Calculated properties

Stillinger-Weber (force field) run on CdHg2Te3 (P3m1) finished: volume = 33.8 Å3/atom
optB88-vdW run on molysite (ferric chloride), atomically thin sheet, 1L (remark: not the ground state) finished: EA = 7.00 eV
LDA run on Mo4S5SeTe2 (Cm) finished: formation energy per atom = -0.81 eV/atom
PBEsol run on 2H-gallium arsenide, (11-20)-oriented surface, film thickness 10.0 Å finished: theoretical energy gap = 1.20 eV [experiment: bulk GaAs (phase not stated): band gap = 1.42 eV (298 K, direct, intrinsic)]
r2SCAN run on SnGe2SeTe2 (P3m1), indium atom occupying a germanium lattice site (next to 6 Te), substituted fraction x = 1/8 finished: theoretical HOMO-LUMO gap = 0.000 eV
SevenNet-l3i5 (machine-learned potential) run on hafnium oxide (P42/nmc), (1 0 0)-oriented surface, film thickness 14.1 Å finished: surface energy per unit area = 0.94 J/m²
PBE run on Cs2PbCdCl6 (P4/mmm), selenium atom occupying a chlorine lattice site (next to 1 Cd and 1 Pb), substituted fraction x = 1/24 finished: total magnetic moment per cell = 1.002 Bohr magnetons, highest spin moment of any atom = 0.503 Bohr magnetons
PBE run on Bi2FeAlO6 (R3), neutral fluorine interstitial, 30-site supercell finished: maximum host-atom displacement = 1.248 angstrom
HSE06@PBE run on MgZr2O5 (Cmcm), (0 0 1)-oriented surface, film thickness 15.6 Å finished: theoretical energy gap = 5.33 eV
AM05 run on CsCl-type VFe finished: magnetization M = 0.37 μB/atom [experiment: saturation moment per atom = 0.49 μB (CuZn type, 0 K, ordered state)]
PBE run on bismuth telluride, atomically thin sheet finished: unit-cell parameter a = 4.429 angstrom, height difference Δz between the highest and lowest atoms = 7.567 angstrom
rSCAN run on Hf3Zr2N5 (Immm), neutral N vacancy (site 3 of 3), 30-atom cell finished: DOS within ~0.4 eV of EF = 0.293 states/eV per atom
LDA run on rhombohedral molybdenum disulfide, atomically thin sheet, 5 ML finished: theoretical lowest direct bandgap = 1.431 eV
PBEsol run on WV6N7 (R-3), neutral nitrogen self-interstitial, 28-site supercell finished: DOS within ~0.4 eV of EF = 0.515 states/eV per atom
PBEsol run on LiBaH3 (Pm-3m) finished: unit-cell parameter a = 3.951 angstrom [experiment: a = 4.023 Å (cubic inverse perovskite, powder, diffraction)]
PBEsol run on zinc-blende SiGe (F-43m), boron atom occupying a silicon lattice site, substituted fraction x = 1/16 (remark: doubtful) finished: substitution energy = 0.76 eV
PBE run on Y2AlSnSi2 (C2/m), (0 1 0)-oriented surface, film thickness 6.2 Å finished: theoretical energy gap = 0.00 eV
PBE+D3 run on In3Te4 (R-3m), sheet, 1 layer finished: vacuum work function = 4.91 eV
PET-OMAD-S (machine-learned potential) run on NbW2Si6 (C2/m) finished: bulk modulus = 196 GPa
PBEsol run on Sc3AlN4 (P-43m), neutral argon interstitial, relative to the pure elements, supercell of 32 atoms finished: ΔEf = 5.38 eV
PBE run on Na2HgSn (F-43m) finished: DOS within ~0.2 eV of EF = 0.158 states/eV per atom, average electron speed at the Fermi level = 8.042 10⁵ m/s
PET-OMat-S (machine-learned potential) run on HZO (I41/a), neutral missing hafnium atom, relative to the pure elements, supercell of 24 atoms finished: ΔEf = 16.27 eV
r2SCAN run on Ta6In5 (P63/mmc), neutral missing indium atom (next to 9 Ta), 44-site supercell finished: DOS within ~0.4 eV of EF = 0.555 states/eV per atom
HSE06@PBE run on corundum-type indium sulfide finished: theoretical energy gap = 1.09 eV [experiment: In2S3 (β, I41/amd): band gap = 2.1 eV (indirect)]